formula	space group	system	lab value	functional	remark	bulk modulus B0 [GPa]
rhombohedral K4 P2 Pb1	#166	-	-	PBEsol	-	15
tetragonal K1 Mn1 Sb1	#129	-	-	PET-OMat-S (machine-learned potential)	-	24
HfZrO4	I-4m2	-	-	PBE	-	181
rock salt LaS	-	-	bulk modulus 89 GPa (powder, synchrotron X-ray diffraction in a diamond anvil cell)	r2SCAN	-	84
monoclinic Ge4 Si7 Sn3	#8	-	-	optB88-vdW	-	61
tetragonal Mo1 O6 Re1	#99	with the lattice vectors of WMoO6	-	SevenNet-l3i5 (machine-learned potential)	-	86
tetragonal Bi1 In1	#129	-	-	PET-OMat-S (machine-learned potential)	-	39
hexagonal C2 Si1 W1	#186	-	-	PBEsol	-	235
rhombohedral Cd1 Hg1 Se1 Te1	#160	-	-	PBE	-	38
tetragonal Hg1 Mg2 Se1 Te2	#119	-	-	PBEsol+D3(BJ)	-	44
monoclinic Co1 Cr1 Sn2	#10	-	-	MACE-MPA-0 (machine-learned potential)	-	99
tetragonal Bi1 Cd4 O4 Y1	#123	-	-	SevenNet-l3i5 (machine-learned potential)	-	67
orthorhombic F1 Nb1 P1	#65	-	-	PET-MAD-S 1.6 (machine-learned potential)	-	128
trigonal Al1 Ga1 In1 N3	#156	-	-	SevenNet-l3i5 (machine-learned potential)	-	155
cubic Pr1 Tl3	#221	-	-	PET-OMat-S (machine-learned potential)	not the ground state	43
tetragonal Ru2 Ta1 Ti1	#123	-	-	MACE-MPA-0 (machine-learned potential)	-	225